First-principles data

Calculations on GeIn₂Te₄ (R3̄m, no. 166) with DFT (PBEsol) yield a calculated VBM–CBM gap of 0.00 eV. Calculations on IrGe (Pnma, no. 62) (+1% (001) biaxial strain, out-of-plane dimension fixed) with DFT-LDA yield a calculated VBM–CBM gap of 0.00 eV. In the lab, unstrained IrGe (Pnma) shows a band gap of 0 eV (a metal, no gap). Calculations on nickeline (NiAs) (P63/mmc) (+2% biaxial strain in the (10-10) plane) with DFT (PBE) yield a calculated VBM–CBM gap of 0.00 eV. In experiments on unstrained NiAs (niccolite, P63/mmc), the band gap is 0 eV (metallic, no gap). Calculations on Al₃As₂Sb (P3m1, no. 156) ((101̄0) in-plane biaxial strain of +0.5%) with HSE06 hybrid DFT yield a calculated VBM–CBM gap of 1.40 eV. With PBE+D3(BJ), we obtain for HfSn3S5Se3 (Pm) (on the lattice of TiSn3S5Se3) a calculated VBM–CBM gap of 0.00 eV. With PBE0, we obtain for ordered MnHf₀.₅Ti₀.₅O₃ (R3, no. 146) a calculated VBM–CBM gap of 3.39 eV. With PBE+D3(BJ), we obtain for PbSnO₂ (P4mm, no. 99) a calculated VBM–CBM gap of 0.60 eV. Calculations on AlMoCoTi (F4̄3m, no. 216) with DFT (PBE) yield a calculated VBM–CBM gap of 0.00 eV. Calculations on HfSSe (P3m1, no. 156) with GW (G₀W₀@LDA) yield a calculated VBM–CBM gap of 1.12 eV. With DFT (PBE), we obtain for BaCo2CN (Fmmm) (-1.5% biaxial strain in the (001) plane) a calculated VBM–CBM gap of 0.00 eV. Calculations on ordered Hf₀.₅Zr₀.₅SiO₄ (I4̄m2, no. 119) with HSE06@PBE yield a calculated VBM–CBM gap of 6.82 eV. Calculations on ordered Ta₀.₄Nb₀.₆N (C2/m, no. 12) (4 GPa) with optB88-vdW yield a calculated VBM–CBM gap of 0.00 eV.